Simulation summary

When Ta2O5 (space group Cmmm) (+4.5% shear strain between [010] and [100]) is calculated with DFT-LDA, the calculated VBM–CBM gap is 2.2 eV. As measured, unstrained Ta2O5 (phase not stated) has a band gap of 4.2 eV (300 K).
We ran GGA-PBE on Zr5SiN8 (space group I-4) (remark: doubtful) and found that its directional harmonic mean hole mass ⟨1/mh*⟩⁻¹ is 1.538 m_0.
When Ru2GeSi (space group P21) (+0.75% uniaxial strain along [010]) is calculated with r2SCAN meta-GGA, the energy difference ΔE with respect to the unstrained lattice is 0.429 meV atom⁻¹ and the σ (uniaxial, tension positive) is 1.306 GPa.
When In2GaAlN4 (space group P3m1) is calculated with GGA-PBE, the lattice parameter a is 3.372 Å, the c-axis length is 11.05 Å, the mass density is 5.835 g/cm^3 and the mean NN distance is 2.014 Å.
We ran WC on Li4SiCO6 (space group C2) (remark: doubtful: it relaxed to a cell whose proportions differ from the given one's by over 8%) and found that its cell volume per atom is 10 Å^3/atom.
We ran revTPSS on cubic perovskite PbSnO3 (space group Pm-3m) (at 8 GPa) and found that its calculated VBM–CBM gap is 2.3 eV. As measured, PbSnO3 (Fd-3m) at ambient pressure has a band gap of 2.8 eV (powder, UV-vis diffuse reflectance).
We ran GFN1-xTB (tight binding) on NbMoS2Se2 (space group P3m1) (remark: without LO-TO splitting) and found that its highest Γ-point phonon frequency is 363 cm^-1.
When hexagonal K3Sb is calculated with DFT-LDA (remark: doubtful: it includes the strain energy of another functional's geometry), the E_f is -0.5 eV per atom. Experimentally, it has a formation enthalpy of -45 kcal/mol, or -0.488 eV/atom (Na3Bi type, 298 K).
When HfZr2S5Se (space group P3m1) (+2.25% shear strain between [1-100] and [11-20]) is calculated with PET-OMat-S+D3(BJ) (machine-learned potential), the energy difference ΔE with respect to the unstrained lattice is 1.724 meV atom⁻¹ and the shear stress is 1.125 GPa.
When NaYBi6 (space group P4/mmm) (at 3 GPa) is calculated with DFT-LDA, the calculated VBM–CBM gap is 0.0 eV.
When KO4Br (space group I41/a) is calculated with GGA-PBEsol, the directional harmonic mean hole mass ⟨1/mh*⟩⁻¹ is 6.742 m_0.
When a freestanding sheet of BiInS3 is calculated with GGA-PBEsol, the electron affinity χ is 4.8 eV.
We ran SevenNet-l3i5+D3(BJ) (machine-learned potential) on Mg4ZnO5 (space group R-3m) (+1.5% biaxial strain in the (10-10) plane) and found that its energy difference ΔE with respect to the unstrained lattice is 4.117 meV atom⁻¹ and its avg. in-plane stress (+ = tension) is 4.546 GPa.
When tetragonal HfO2 is calculated with GGA-PBEsol, the mass density is 10.63 g/cm^3, the mean NN distance is 2.061 Å, the lattice parameter a is 3.567 Å, the c-axis length is 5.166 Å and the minimum distance from Hf to any other atom is 2.061 Å. In the lab, HfO2 (phase not stated) shows a density of 10.2 g/cm³.
When In7P5As2 (space group R3m) (+1.5% biaxial strain in the (0001) plane, other dimensions held) is calculated with GGA-PBE, the mean NN distance is 2.614 Å, the shortest As–X distance (X in the first shell) is 2.666 Å and the longest As–X distance (X = first-shell neighbor) is 2.691 Å.
When Na5NiF8 (space group C2/m) is calculated with PBE+U, the cell volume per atom is 15 Å^3/atom.
We ran GGA-PBE on Na2PtO2 (space group Immm) (+1.5% uniaxial strain along [001], other dimensions held) and found that its ε(0) is 10.
We ran GGA-PBEsol on HfMo2N3 (space group P-3m1) (on the lattice of HfTa2N3) and found that its DOS near EF (about ±0.2 eV) is 0.563 states/eV per atom.
We ran GGA-PBE on Y2PdInPb4 (space group P4/mmm) and found that its lowest ω_opt(Γ) (< 0 if imaginary) is 39.09 cm^-1.
We ran MACE-MPA-0 (machine-learned potential) on Cr2Te3 (space group R-3) and found that its modulus of rigidity (Hill average) is 25.38 GPa, its Hill Young's modulus EH is 63.17 GPa, its elastic constant C11 is 79.49 GPa, its elastic constant C12 is 24.45 GPa, its elastic constant C13 is 27.66 GPa and its elastic constant C33 is 56.30 GPa.
When WV2ReS8 (space group P-6m2) (+1.5% shear strain between [1-100] and [0001]) is calculated with PBE+D3(BJ), the DOS near EF (about ±0.4 eV) is 0.500 states/eV per atom, the spin polarization P close to the Fermi level is -6.04 %, the largest on-site spin moment is 0.472 μ_B, the energy difference ΔE with respect to the unstrained lattice is 0.238 meV atom⁻¹ and the shear stress is 0.304 GPa.
When Cd2Hg2STe3 (space group Pm) (+2.4% biaxial strain in the (100) plane, other dimensions held) is calculated with PW91, the calculated VBM–CBM gap is 0.0 eV.
When InAl2As3 (space group Cm) is calculated with MACE-MPA-0 (machine-learned potential), the cell volume per atom is 25 Å^3/atom.
We ran GGA-PBEsol on a freestanding sheet of ZnSnBr6 (+4% biaxial strain in its plane) and found that its energy difference ΔE with respect to the unstrained lattice is 12.83 meV atom⁻¹ and its average in-plane stress σ2D (+ tensile, − compressive) is 1.087 N/m.